ReAlPb (space group P4/nmm) by PET-OMAD-S (machine-learned potential) -> volume 19 Å³ per atom
Al8 N1 P7 (space group P-4m2), at 1.5 GPa by DFT-PBEsol -> volume 19 Å³ per atom
Cd1 K2 Mg1 P2 (space group P-4m2) by WC -> volume 25 Å³ per atom
La1 Mg1 N1 O1 (space group P4/mmm) by DFT (r2SCAN) -> volume 15 Å³ per atom
LiAlSe2 (space group R-3m) by DFT-PBEsol -> volume 18 Å³ per atom
Mg1 S1 Se1 Zn1 (space group P-4m2), +1% biaxial strain in the (001) plane by PET-OMAD-S (machine-learned potential) -> volume 23 Å³ per atom
Al2 As1 Bi1 (space group C222) by DFT (r2SCAN) -> volume 27 Å³ per atom
Mg2HgZnSe4 (space group P-4m2) by WC -> volume 26 Å³ per atom
Ge2 Nb1 Sc2 Ti1 (space group P-4m2) by DFT (LDA) -> volume 18 Å³ per atom
Cu3Sc3SiSe8 (space group P-4) by hybrid DFT (HSE06) -> volume 25 Å³ per atom
Au1 Zn2 Zr1 (space group F-43m) by DFT (r2SCAN) -> volume 17 Å³ per atom
Al1 Be1 In1 S4 (space group I-4) by DFT (r2SCAN) -> volume 21 Å³ per atom
indium(II) telluride (space group Fm-3m) by DFT (r2SCAN) -> volume 30 Å³ per atom [experimental value: volume = 29.22 Å³/atom (diffraction)]
tantalum monoarsenide (space group R3m) by MACE-MPA-0 (machine-learned potential) -> volume 18 Å³ per atom
2H delafossite silver aluminium oxide by OFR2 -> volume 11 Å³ per atom [experimental value: volume = 11.09 Å³/atom (diffraction)]
Sn2PtS4Se2 (space group P3m1) by r2SCAN+D3(BJ) -> volume 23 Å³ per atom